Computed values

Formula; Space group; Case; measured; Functional; Remark; Result
TiPtAu (110) surface; #107; slab thickness = 9.4 Å; -; HISS+SOC; -; DOS near E_F (about ±0.2 eV) 0.358 states/eV per atom
ZrMn2B2; #139; -; -; SevenNet-0 (machine-learned potential); without LO-TO splitting; ω_max(Γ) 612 cm^-1
V3W5; P4/mmm; (110) surface, 10.9 Å film; -; HISS; -; calculated band gap E_g 0.00 eV
BeGeN2; -; thin film exposing the (110) face, film thickness ~7 Å, plane indexed on the ordered lattice, Cd replacing the outermost Be atoms; -; rVV10; -; calculated direct band gap 0.699 eV
alpha-tellurium(IV) oxide; -; Li incorporated on the Te sublattice, 6.25% Li substitution; undoped TeO2 (α, P41212): optical gap 3.75 eV; TASK; -; "calculated largest energy gap near the Fermi level 1.919 eV; calculated energy separation between the highest filled and lowest empty states 0.609 eV"
TiV2WN2; Imm2; (100) surface, 3.9 Å film; -; HSE06 hybrid DFT; doubtful: it includes the strain energy of another functional's geometry; surface energy γ 1.80 J/m²
MgHf2O5 (001) surface; #63; slab thickness = 10.4 Å; -; r2SCAN meta-GGA; -; "average nearest-neighbour interatomic distance 1.954 Å; separation of the film's two opposite outermost atomic planes 9.297 Å; shortest interatomic distance 1.831 Å"
CdI2; P-3m1; -; CdI2 (P63mc): smallest direct gap 3.8 eV (at an unstated temperature, by optical reflectivity, on a single crystal); rVV10; -; calculated direct band gap 2.060 eV
Nb3Pd (010) surface; #65; slab thickness = 8.7 Å; -; HSE12s; -; calculated band gap E_g 0.00 eV
Ba2Au; I4/mcm; (100) surface, 7.8 Å film; -; r2SCAN meta-GGA; -; calculated band gap E_g 0.00 eV
In2AlTe3; #12; -; -; HSE06+D3; -; "D_calc 5.134 g cm⁻³; average nearest-neighbour interatomic distance 2.705 Å; unit-cell edge length a 18.26 Å; unit-cell parameter b 4.234 Å; cell parameter along the c axis 11.00 Å; conventional-cell β 103.4 degrees"
Ba4CuAgAu2O8; #139; -; -; GAM; -; atomic volume 19.3 Å3/atom
bismuth sulphide; #2; neutral S monovacancy (4-fold site), 30-atom simulation cell, S-rich chemical potentials; -; r2SCAN meta-GGA; -; energy of formation 1.55 eV
HfTi5AlC3; #160; Zr incorporated on the Hf sublattice, 1-in-4 replacement; -; rev-vdW-DF2; -; DOS near E_F (about ±0.4 eV) 0.523 states/eV per atom
Ta2CrB2; #127; Ga incorporated on the B sublattice, 1-in-12 replacement; -; r2SCAN meta-GGA; -; DOS near E_F (about ±0.4 eV) 0.275 states/eV per atom
MgPd3Au3; #176; -; -; EAM (force field); -; lowest optical phonon frequency at Γ (imaginary shown as negative) 59.61 cm^-1
rubidium nickel tribromide (10-10) surface; #194; slab thickness = 6.3 Å; -; optPBE-vdW; not the ground state; maximum spin magnetic moment on a single atom 1.379 μB
SnGeSSe3; P3m1; neutral S-on-Sn antisite (next to 3 S and 3 Se), 36-atom cell, from the pure elements; -; MS-PBEl; doubtful: it includes the strain energy of another functional's geometry; energy of formation 2.64 eV
La4H8BrCl3; Pm; -; -; r²SCAN+D3(BJ); -; E_form -1.44 eV/atom
Cd5Se2Te3; #8; I incorporated on the Se sublattice, 1-in-6 replacement; -; r2SCAN meta-GGA; -; ΔE_sub 1.16 eV
Hf2CuGe2 (010) surface; #12; slab thickness = 7.6 Å; -; HSE06 hybrid DFT; doubtful: it includes the strain energy of another functional's geometry; surface energy γ 2.09 J/m²
Zr6VGa2; -; thin film exposing the (10-10) face, film thickness ~13 Å, plane indexed on the ordered lattice, Al replacing the outermost Ga atoms; -; DFT-LDA; doubtful; net spin moment 0.00 Bohr magnetons per atom
half-Heusler LuPtSb (110) surface; -; slab thickness = 11.4 Å; -; HISS; -; CBM depth below vacuum 3.66 eV
Zr2TiGa2 (101) surface; #127; slab thickness = 9.9 Å; -; DFT (PBEsol); -; net spin moment 0.06 Bohr magnetons per atom
Co3Ni (111) surface; #221; slab thickness = 10.0 Å; -; DFT-LDA; -; workfunction 5.14 eV
LaRh2Si2N (100) surface; #139; slab thickness = 4.0 Å; -; WC; -; DOS near E_F (about ±0.2 eV) 0.547 states/eV per atom
ZrTa2C3; C2/c; -; -; PET-OMat-S (machine-learned potential); -; atomic volume 11.7 Å3/atom
MgRuNiGa; #216; neutral Ni monovacancy, cell size N_atoms = 32; -; HSE06 hybrid DFT; -; DOS near E_F (about ±0.4 eV) 0.329 states/eV per atom
ScPdAuZn; #216; neutral Sc-on-Pd antisite defect, cell size N_atoms = 32; -; v2-sregTM; -; DOS near E_F (about ±0.4 eV) 0.578 states/eV per atom
CsMnF4; #85; Ni incorporated on the Mn sublattice, 1-in-4 replacement; -; DFT (PBEsol); -; "total spin moment m_s of the cell 13 μB; maximum spin magnetic moment on a single atom 3.174 μB"
IrPt2Zn; Cmmm; neutral Zn-on-Pt antisite, 32-atom cell; -; r2SCAN meta-GGA; -; DOS near E_F (about ±0.4 eV) 0.651 states/eV per atom
tetragonal Nb4N3; -; Zn incorporated on the Nb sublattice (5-fold site), 1-in-20 replacement; -; DFT (PBEsol); -; DOS near E_F (about ±0.4 eV) 0.403 states/eV per atom